Calculated properties

* MoPt3 (space group Pmmm): DFT (PBEsol) cell volume per atom 14.9 Å3/atom
* EuMg5 (space group F-43m): MACE-MPA-0 (machine-learned potential) cell volume per atom 26.3 Å3/atom; vs experiment: EuMg5 (P63/mmc): volume 28.07 Å³/atom (diffraction)
* mercury(I) iodide (space group I4/mmm): HSE06+D3 cell volume per atom 37.2 Å3/atom; vs experiment: volume 35.39 Å³/atom (diffraction)
* Pb3In4O9 (space group R32): r2SCAN meta-GGA cell volume per atom 14.8 Å3/atom
* Mg7S5Se2 (space group R-3m): PET-OMat-S (machine-learned potential) cell volume per atom 18.7 Å3/atom
* HfScRu (space group Pmmm), -0.75% uniaxial strain along [010]: MACE-MPA-0 (machine-learned potential) cell volume per atom 18.7 Å3/atom
* CuZn5Ga4 (space group R-3m): DFT (PBEsol) cell volume per atom 15.1 Å3/atom
* NbSn2Se2Te4 (space group P3m1): rVV10 cell volume per atom 28.9 Å3/atom
* ZrW4Se10 (space group P-3m1): GFN1-xTB (tight binding) cell volume per atom 19.2 Å3/atom
* Mo6NiGa (space group Pm-3): DFT (PBEsol) cell volume per atom 14.5 Å3/atom
* Zr2PdSi2 (space group Immm), +2% uniaxial strain along [010]: r2SCAN meta-GGA cell volume per atom 17.1 Å3/atom
* Sc6CuGa2 (space group P-62m): MACE-MPA-0 (machine-learned potential) cell volume per atom 20.7 Å3/atom
* alpha-magnesium pyrovanadate, -3% uniaxial strain along [010]: DFT-LDA cell volume per atom 11.2 Å3/atom; vs experiment: unstrained Mg2V2O7 (P21/c): volume 11.74 Å³/atom (diffraction)
* FeCo8 (space group I4/mmm): SevenNet-l3i5 (machine-learned potential) cell volume per atom 11.0 Å3/atom
* AuAg4CuSn4 (space group Pm), +1% biaxial strain in the (001) plane: MACE-MPA-0 (machine-learned potential) cell volume per atom 22.1 Å3/atom
* La2Ir4GeSi3 (space group P-4m2): r2SCAN meta-GGA cell volume per atom 17.9 Å3/atom
* TlInSe (space group C2/m), +1% biaxial strain in the (001) plane: DFT-LDA cell volume per atom 28.0 Å3/atom
* ZnWN2 (space group P63mc): r2SCAN meta-GGA cell volume per atom 10.6 Å3/atom
* Nb2MoWS6Se2 (space group P1): rev-vdW-DF2 cell volume per atom 19.0 Å3/atom
* Pb3ZnS4 (space group Pmm2): r2SCAN meta-GGA cell volume per atom 25.5 Å3/atom
* TiRuSi (space group Pnma): r2SCAN+D3(BJ) cell volume per atom 14.2 Å3/atom; vs experiment: TiRuSi (Ima2): volume 14.16 Å³/atom (diffraction)
* ZrNiPdSi2 (space group I-4m2): DFT (PBEsol) cell volume per atom 14.5 Å3/atom
* PtNi8 (space group I4/mmm): r2SCAN meta-GGA cell volume per atom 11.2 Å3/atom
* La2Ni2In (space group P4/mbm): MACE-MPA-0 (machine-learned potential) cell volume per atom 22.8 Å3/atom
* MnRh7 (space group Fm-3m): SevenNet-l3i5 (machine-learned potential) cell volume per atom 14.1 Å3/atom
* Ru2As3P (space group Pm): HSE06 hybrid DFT cell volume per atom 15.9 Å3/atom
* In5C3N (space group P63mc): PET-MAD-S 1.6+D3(BJ) (machine-learned potential) cell volume per atom 16.5 Å3/atom
* strontium aluminum tantalate (space group P4/mmm), started as P4/mmm (form 1): SevenNet-l3i5 (machine-learned potential) cell volume per atom 12.3 Å3/atom
* Nb2Se3 (space group P21/m), +3.6% biaxial strain in the (100) plane: r2SCAN meta-GGA cell volume per atom 21.7 Å3/atom; vs experiment: unstrained Nb2Se3 (P21/m): volume 20.02 Å³/atom (diffraction)
* AuVS2 (space group R-3m): PET-MAD-S 1.6 (machine-learned potential) cell volume per atom 17.3 Å3/atom; vs experiment: AuVS2 (P63/mmc): volume 16.49 Å³/atom (diffraction)
* Ru2TaVO8 (space group Imm2): DFT (PBEsol) cell volume per atom 10.4 Å3/atom
* CaPdO3 (space group P63/mmc), at 4 GPa: r2SCAN-L cell volume per atom 12.3 Å3/atom